DFT results

- orthorhombic MgMnTe2 in Pmn2_1: PBE (remark: not the ground state) hole mass (harmonic mean over directions) 0.339 m_e, largest spin moment on one atom 4.338 μB
- cubic potassium trifluorostannate(II) in Pm-3m: SevenNet-l3i5 (machine-learned potential) volume 20.9 Å³/atom; vs measured: KSnF3 (P-1): volume = 19.00 Å³/atom (293 K, diffraction)
- orthorhombic Mo2Pt3Pd in Pmm2: r2SCAN calculated band gap 0.00 eV
- trigonal LiSrLaSn3O9 in P3m1: SevenNet-0 (machine-learned potential) energy of formation -2.10 eV/atom
- tetragonal Ba2BiNbO6 in P4/mmm, at 7.5 GPa: MACE-MPA-0 (machine-learned potential) volume 15.4 Å³/atom
- rhombohedral InCu7O4 in R-3m: PBE (remark: doubtful: the gap is so narrow that the bands may be inverted) hole mass (harmonic mean over directions) 4.195 m_e
- SnBiSbTe4, freestanding sheet: HSE03 calculated smallest direct gap 0.983 eV
- tetragonal NbNi9In2 in P4/mmm: PBE (remark: doubtful) density of states within about 0.4 eV of the Fermi level 0.570 states/eV per atom
- rock-salt HfC in Fm-3m, +1% biaxial strain in the (110) plane, other dimensions held: PBEsol mean distance to the nearest neighbour 2.314 Å, shortest distance from C to its first shell of neighbours 2.314 Å, longest distance from C to its first shell of neighbours 2.326 Å
- tetragonal gadolinium antimonide in I4/mmm: PBEsol net moment 0.00 μB/atom
- monoclinic ordered Mg0.5Zn0.5O in C2/m, in the MgMnO2 lattice: r2SCAN+rVV10 hole mass (harmonic mean over directions) 1.176 m_e
- D023 ZrAl3 in I4/mmm, at 8 GPa: TPSS calculated band gap 0.00 eV; vs measured: ZrAl3 (tetragonal, I4/mmm) at ambient pressure: band gap = 0 eV (a metal, no gap)
- Na3YBr6 in Fm-3m, at 2 GPa: r2SCAN calculated smallest direct gap 3.841 eV
- tetragonal ordered Zr1.5Ti1.5InC in P-4m2, +0.75% equibiaxial strain in (001): PBE volume 17.4 Å³/atom
- PbSi3C2Ge2 in Pm, -1% uniaxial strain along [001]: SevenNet-0 (machine-learned potential) volume 17.0 Å³/atom
- monoclinic Y2ZrSiO7 in Cm: r2SCAN mean distance from the Zr site to its 4 nearest neighbours 1.972 Å